{"compound": "cubic barium stannate", "method": "rigid-ion Morse (force field)", "mean atomic volume [A^3/atom]": 14.0, "measured": "volume 13.87 Å³/atom (diffraction)"}
{"compound": "Bi4O4Cl3Br", "space_group": "Amm2", "method": "SevenNet-0+D3(BJ) (machine-learned potential)", "mean atomic volume [A^3/atom]": 19.1}